Simulation summary

[SevenNet-0 (machine-learned potential)] Rb2CdF2I2 (space group I4/mmm): G_VRH = 7.43 GPa, modulus of elasticity (Hill average) = 18.88 GPa, C11 = 33.56 GPa, C12 = 21.58 GPa, C13 = 5.06 GPa, C33 = 13.78 GPa
[PBEsol] epsilon-Au₃In, at 6 GPa (remark: without LO-TO splitting): highest optical phonon frequency at Γ = 173 1/cm
[PBEsol] K2Ag4BiAs (space group Pmm2): compression modulus = 22 GPa
[MACE-MPA-0 (machine-learned potential)] AsCuLi₂S₄ (space group #121) (remark: without LO-TO splitting): highest optical phonon frequency at Γ = 358 1/cm
[r2SCAN] Cd5Se3Te2 (space group Imm2) (remark: without LO-TO splitting): highest optical phonon frequency at Γ = 189 1/cm
[r2SCAN+D3(BJ)] 3R-GaSe, -0.8% [112̄0] uniaxial strain: theoretical direct band gap = 1.541 eV; vs measured: unstrained GaSe (R3m): band gap = 2.0 eV
[HSE06+D3(BJ)] 1T-HfSe2 (space group P-3m1): theoretical energy gap = 0.8 eV; vs measured: band gap = 1.1 eV
[HSE06] As₄CdHgSr₄ (space group #8), under biaxial strain of -0.5% in the (001) plane: theoretical direct band gap = 0.869 eV, elastic strain energy = 0.397 meV/atom, mean biaxial stress (tension positive) = -0.442 GPa
[HSE06] BaCdZn (space group #12): theoretical energy gap = 0.0 eV
[PBEsol] Mg5ZnO6 (space group P4/mmm) (remark: without LO-TO splitting): highest optical phonon frequency at Γ = 648 1/cm
[PBEsol] Ga₂MnNi₃ (space group #164), under biaxial strain of -1.5% in the (0001) plane: lowest Γ-point phonon frequency excluding acoustic modes (imaginary reported as negative) = 102.9 1/cm
[PBEsol] AuGaHf₄ (space group #97): density of states within about 0.2 eV of the Fermi energy = 1.155 states/eV per atom, G_VRH = 32.31 GPa, modulus of elasticity (Hill average) = 89.78 GPa, C11 = 178.9 GPa, C12 = 116.0 GPa, C13 = 115.0 GPa
[MACE-MPA-0 (machine-learned potential)] C₂Mn₂Sr (space group #139): lowest Γ-point phonon frequency excluding acoustic modes (imaginary reported as negative) = 65.22 1/cm
[PBEsol] Cd₂Mg₄SeTe₅ (space group #1): electron effective mass m* = 0.15 m0
[PBEsol] CoGeLa (space group #129) (remark: doubtful: it relaxed to a cell whose proportions differ from the given one's by over 8%): magnetization M = 0.1 Bohr magnetons per atom
[PBEsol] CuHfPtSi₂ (space group #119): E_f = -0.7 eV atom⁻¹